When Cd3Ga2SnO8 (space group Cm) is calculated with DFT (PBE), the V/N is 13.4 A^3/atom. We ran DFT (PBE) on MoRuN2 (space group Cmc21) and found that its V/N is 10.1 A^3/atom. When Sn (I41/amd) is measured, the volume is 27.06 Å³/atom (298 K, diffraction). We ran WC on simple cubic Sn and found that its V/N is 28.5 A^3/atom. When hexagonal Ni₃Al (space group #187) is calculated with EAM (force field), the V/N is 11.6 A^3/atom. We ran DFT (PBEsol) on chalcopyrite InGaP₂ ((001) in-plane biaxial strain of +1.5%) and found that its V/N is 22.9 A^3/atom. We ran DFT (PBEsol) on tetragonal Ge₂HfTiO₆ (space group #123) and found that its V/N is 12.4 A^3/atom. In experiments on unstrained CdGa2Te4 (I-4), the volume is 31.32 Å³/atom (diffraction). When defect chalcopyrite CdGa₂Te₄ (-1.5% strain applied along the [001] axis) is calculated with SevenNet-0 (machine-learned potential), the V/N is 33.5 A^3/atom. We ran MEAM (force field) on tetragonal CoCu₂ (space group #139) ((110) in-plane biaxial strain of -1%) and found that its V/N is 11.6 A^3/atom. We ran PET-OMat-S (machine-learned potential) on monoclinic HfZrNi₂Si₄ (space group #6) and found that its V/N is 14.3 A^3/atom. Experimentally, PVO4 (Cmcm) has a volume of 10.65 Å³/atom (diffraction). When CrVO4-type PVO4 (space group Cmcm) is calculated with PBE+U, the V/N is 11.3 A^3/atom. When tetragonal RuVSi₄ (space group #123) is calculated with DFT (r2SCAN), the V/N is 14.6 A^3/atom. We ran DFT (PBE) on tetragonal TiRhCoAl (space group #99) and found that its V/N is 13.4 A^3/atom. When In4AlP5 (space group Imm2) (-0.8% biaxial strain in the (100) plane) is calculated with PET-OMat-S (machine-learned potential), the V/N is 24.9 A^3/atom. We ran PET-MAD-S 1.6 (machine-learned potential) on monoclinic AgInCuSn (space group #6) (pressure: 4.5 GPa) and found that its V/N is 18.8 A^3/atom. We ran rev-vdW-DF2 on Sc2GeSb2Te7 (space group P-3m1) and found that its V/N is 30.7 A^3/atom. We ran DFT (PBEsol) on tetragonal Mg₂GeZnS₄ (space group #99) and found that its V/N is 17.5 A^3/atom.